| Crystal | Space group | System | Theory | Remark | Calculated band gap E_g [eV] | lab value |
|---|---|---|---|---|---|---|
| FeCoPtNi | Pmmm | +0.8% biaxial strain in the (001) plane | PBE | - | 0.00 | - |
| fluorite-type NiSi2 | - | -4.5% uniaxial strain along [001] | PBEsol | - | 0.00 | - |
| Al2NP | R3m | -0.75% biaxial strain in the (0001) plane | PBE | - | 0.00 | - |
| SnGeO3 | C2/m | - | PBE0@PBE | - | 1.90 | - |
| ordered MgSn0.5Si0.5N2 | C2 | at 8 GPa | r2SCAN | - | 2.97 | - |
| Y2InGaO6 | P-6m2 | at 4 GPa | MS2 | - | 2.75 | - |
| LuNbO4 | P-4m2 | - | GW (G0W0@PBE) | doubtful: the step to a band edge, which was taken from another method's bands, may not hold here | 1.14 | - |
| La5LuO9 | Cm | - | PBE | - | 3.89 | - |
| SnSSe | P21/m | - | r2SCAN+rVV10 | - | 1.04 | SnSSe (alloy, P-3m1): band gap 1.59 eV (nanostructure, diffuse reflectance) |
| fct FePt | - | - | AM05 | - | 0.00 | - |
| ordered Hf0.5Zr0.5SSe | Pm | +2.4% uniaxial strain along [010], other dimensions held | LDA | - | 0.40 | - |
| AgCu3OS | R3m | - | LDA | - | 1.00 | - |
| PbO | - | two-dimensional structure | HSE06 | - | 3.52 | - |
| GeBiSbTe4 | R3m | +1% biaxial strain in the (0001) plane | PBEsol | - | 0.00 | unstrained GeBiSbTe4 (trigonal, R-3m): band gap 0.2 eV |
| CuSiO3 | Pmn2_1 | at 2 GPa | HSE06 | - | 0.00 | CuSiO3 (dehydrated dioptase, R-3) at ambient pressure: band gap 3.52 eV (powder, 300 K, UV-VIS reflectance) |
| TiNb2MoN4 | P3m1 | -1% biaxial strain in the (11-20) plane | PBE | - | 0.00 | - |
| TaWTiN3 | Cm | -0.5% uniaxial strain along [010] | PBE | - | 0.00 | - |
| ordered Mg0.5Zn0.5O | R-3m | +2% biaxial strain in the (0001) plane | PBE | - | 1.96 | Mg0.5Zn0.5O (alloy): band gap 4.5 eV (film, metastable solid solution) |
| ZrTiP2Cl2 | - | sheet, +0.5% biaxial strain in its plane | PBEsol | - | 0.00 | - |
| ordered Hg0.5Zn0.5S | R-3m | - | PBEsol | - | 0.00 | - |
| ordered Sn0.5Ge0.25Si0.25N | Pmc2_1 | - | HSE06@PBE | - | 1.10 | - |
| Pb2SnTiO6 | P4/mmm | - | PBE | - | 1.67 | - |
| AgBi2 | R-3m | on the lattice of AgIn2 | revPBE | - | 0.00 | unstrained AgBi2 (phase not stated): band gap 0 eV (a metal, no gap) |
| ScBa2Ag3O7 | Pmmm | at 8 GPa | HSEsol | - | 0.00 | - |